Simulation summary

| Formula | Symmetry | Case | Theory | Remark | Result | observed |
|---|---|---|---|---|---|---|
| Y3Mg2Tl | P-3m1 | - | LDA | - | DOS within ~0.4 eV of E_F 0.868 states/eV per atom; shear modulus (VRH average) 28.44 GPa; Young's modulus (Voigt–Reuss–Hill average) 72.91 GPa; frequency of the highest optical mode at Γ in the computed cell 236.1 1/cm; mixing energy relative to YTl and YMg in the Pm-3m structure -28.87 meV/atom; isotropic Poisson ratio (VRH) 0.282 | - |
| rock-salt tin arsenide | Fm-3m | - | AM05 | doubtful | DOS within ~0.4 eV of E_F 0.341 states/eV per atom | - |
| Pd | Fm-3m | - | PBEsol | doubtful | DOS within ~0.4 eV of E_F 1.620 states/eV per atom | - |
| B1 titanium carbide | - | - | optB88-vdW | - | DOS within ~0.4 eV of E_F 0.164 states/eV per atom; isotropically averaged Drude plasma energy 3.510 eV; direction-averaged ρλ 24.19 10⁻¹⁶ Ω m² | - |
| CsCl-type ruthenium aluminide | - | - | r2SCAN | - | DOS within ~0.4 eV of E_F 0.738 states/eV per atom | - |
| Y2PS | P4/mmm | - | LDA | - | DOS within ~0.4 eV of E_F 0.296 states/eV per atom | - |
| AlB2-type vanadium diboride | P6/mmm | - | LAK | - | DOS within ~0.4 eV of E_F 0.351 states/eV per atom | - |
| TaW7 | Im-3m | - | PBEsol | - | DOS within ~0.4 eV of E_F 0.418 states/eV per atom; shear modulus (VRH average) 154.2 GPa; Young's modulus (Voigt–Reuss–Hill average) 397.5 GPa; C11 540.2 GPa; C12 201.1 GPa; C44 144.7 GPa | - |
| ZrTiC2 | P4/mmm | - | PBE | - | DOS within ~0.4 eV of E_F 0.169 states/eV per atom; mixing energy relative to ZrC and TiC in the Fm-3m structure 94.63 meV/atom | - |
| CsCl-type TiFe | - | - | PBEsol | - | DOS within ~0.4 eV of E_F 0.467 states/eV per atom; shear modulus (VRH average) 102.8 GPa; Young's modulus (Voigt–Reuss–Hill average) 265.3 GPa; C11 419.8 GPa; C12 106.3 GPa; C44 77.01 GPa | C11 310 GPa (B2 (CsCl type), ultrasonic resonance and velocity), C12 86 GPa (B2 (CsCl type), ultrasonic resonance and velocity), C44 74.9 GPa (B2 (CsCl type), ultrasonic resonance and velocity) |
| cubic indium (In) | Im-3m | - | PBEsol | - | DOS within ~0.4 eV of E_F 0.456 states/eV per atom; C11 43.06 GPa; C12 43.23 GPa; C44 12.68 GPa; frequency of the highest optical mode at Γ in the computed cell 89.94 1/cm | - |
| MgZn2-type ZrOs2 | - | - | PBEsol | - | DOS within ~0.4 eV of E_F 0.888 states/eV per atom; shear modulus (VRH average) 97.43 GPa; Young's modulus (Voigt–Reuss–Hill average) 262.8 GPa; C11 443.4 GPa; C12 225.2 GPa; C13 211.1 GPa | - |
| Pb | Fm-3m | - | LDA | - | DOS within ~0.4 eV of E_F 0.503 states/eV per atom | - |
| tetragonal HfGeS | P4/nmm | - | PBEsol | doubtful | DOS within ~0.4 eV of E_F 0.123 states/eV per atom | - |
| θ-Al2Cu | I4/mcm | - | PW91 | - | DOS within ~0.4 eV of E_F 0.335 states/eV per atom | - |
| cubic AgIr3 | Pm-3m | - | WC | - | DOS within ~0.4 eV of E_F 1.420 states/eV per atom | - |
| rock-salt zirconium nitride | Fm-3m | - | vdW-DF | - | DOS within ~0.4 eV of E_F 0.345 states/eV per atom | - |
| rhombohedral Ti2AlB6 | R-3m | - | LDA | - | DOS within ~0.4 eV of E_F 0.174 states/eV per atom; shear modulus (VRH average) 229.9 GPa; Young's modulus (Voigt–Reuss–Hill average) 530.8 GPa; frequency of the highest optical mode at Γ in the computed cell 969.6 1/cm; mixing energy relative to TiB2 and AlB2 in the P6/mmm structure 26.80 meV/atom; isotropic Poisson ratio (VRH) 0.154 | - |
| orthorhombic ZrNi2Si2 | Fmmm | - | PBEsol | - | DOS within ~0.4 eV of E_F 0.606 states/eV per atom; shear modulus (VRH average) 88.74 GPa; Young's modulus (Voigt–Reuss–Hill average) 229.5 GPa; frequency of the highest optical mode at Γ in the computed cell 498.8 1/cm; isotropic Poisson ratio (VRH) 0.293; isotropic aggregate V_P 6.804 km/s | - |
| tetragonal TaTiAl2 | P4/mmm | 2/2 SL | PBE | - | DOS within ~0.4 eV of E_F 0.644 states/eV per atom | - |
| Hf3ZrC4 | Pm-3m | - | PBEsol | - | DOS within ~0.4 eV of E_F 0.148 states/eV per atom; shear modulus (VRH average) 187.2 GPa; Young's modulus (Voigt–Reuss–Hill average) 449.6 GPa; frequency of the highest optical mode at Γ in the computed cell 575.9 1/cm; mixing energy relative to ZrC and HfC in the Fm-3m structure 3.406 meV/atom; isotropic Poisson ratio (VRH) 0.201 | - |
| bcc molybdenum | - | - | LDA | - | DOS within ~0.4 eV of E_F 0.631 states/eV per atom; shear modulus (VRH average) 127.1 GPa; Young's modulus (Voigt–Reuss–Hill average) 333.1 GPa; C11 512.7 GPa; C12 182.1 GPa; C44 106.6 GPa | shear modulus 120 GPa (polycrystal, arc-cast), Young's modulus 320 GPa (bcc, 293 K), C11 460 GPa (bcc), C12 176 GPa (bcc), C44 110 GPa (bcc) |
| cubic V3W | Fm-3m | - | PBEsol | - | DOS within ~0.4 eV of E_F 1.245 states/eV per atom; frequency of the highest optical mode at Γ in the computed cell 285.1 1/cm; mixing energy relative to V and W in the Im-3m structure -41.29 meV/atom | - |
| rhombohedral nickel monoaluminide (NiAl) | R-3m | - | r2SCAN | - | DOS within ~0.4 eV of E_F 0.426 states/eV per atom | - |
| tetragonal ScTiN2 | P4/mmm | 1/1 SL | LDA | - | DOS within ~0.4 eV of E_F 0.280 states/eV per atom | - |
| rock-salt tantalum carbide | - | - | LDA | - | DOS within ~0.4 eV of E_F 0.304 states/eV per atom | - |
| CsCl-type YAg | - | - | PBEsol | - | DOS within ~0.4 eV of E_F 0.817 states/eV per atom; frequency of the highest optical mode at Γ in the computed cell 152.4 1/cm | - |
| cubic Ta3Nb | Fm-3m | - | PBE | - | DOS within ~0.4 eV of E_F 1.353 states/eV per atom; shear modulus (VRH average) 59.89 GPa; Young's modulus (Voigt–Reuss–Hill average) 162.6 GPa; frequency of the highest optical mode at Γ in the computed cell 183.2 1/cm; mixing energy relative to Nb and Ta in the Im-3m structure 0.449 meV/atom; isotropic Poisson ratio (VRH) 0.357 | - |
| AlB2-type hafnium diboride | - | - | LDA | - | DOS within ~0.4 eV of E_F 0.089 states/eV per atom | - |
| hcp Mg | P63/mmc | - | LAK | - | DOS within ~0.4 eV of E_F 0.346 states/eV per atom | - |
| L12 ScIn3 | - | - | PBE | - | DOS within ~0.4 eV of E_F 0.488 states/eV per atom | - |
| θ-TaN | P-6m2 | - | revPBE | - | DOS within ~0.4 eV of E_F 0.052 states/eV per atom | - |